Calculated properties

| Crystal | Space group | System | Method | Remark | Result | experiment |
|---|---|---|---|---|---|---|
| NbZr5 | C2/m | - | DFT-HSE06 | - | average DOS within approximately ±0.2 eV of the Fermi level 1.149 states/eV per atom | - |
| Ag2PdPt5 | Amm2 | - | DFT-r2SCAN | - | longitudinal wave velocity of the polycrystalline aggregate 4.024 km/s; speed of sound (shear waves, polycrystal) 1.799 km/s; Debye temperature ΘD from the average sound velocity 241.3 K | - |
| TiNb5Al2C4 | P3m1 | - | PET-OMAD-S (machine-learned potential) | without LO-TO splitting | highest-frequency Γ mode without LO–TO splitting 622 1/cm | - |
| Cu2SiS3 | Cmc21 | - | B3LYP | - | calculated min. direct gap 2.936 eV | Cu2SiS3 (Cc): band gap 2.56 eV (powder) |
| YCo2Si2 | I4/mmm | on the lattice of CaCo2Si2 | SG4 | - | average DOS within approximately ±0.2 eV of the Fermi level 0.556 states/eV per atom | - |
| Al2P | P-3m1 | - | DFT-HSE06 | - | ΔEf 0.13 eV atom⁻¹ | - |
| MgAs2 | P21/m | - | DFT-PBEsol | - | ΔEf -0.18 eV atom⁻¹ | - |
| Al4NiSi | P4/mmm | - | DFT (LDA) | - | V/N 15.9 A^3/atom | - |